α-MnC2O4·2H2O: theory against experiment

Volume. Calculations give 9.33 Å³/atom with r²SCAN+U+rVV10. In the lab it is 9.98 Å³/atom (diffraction).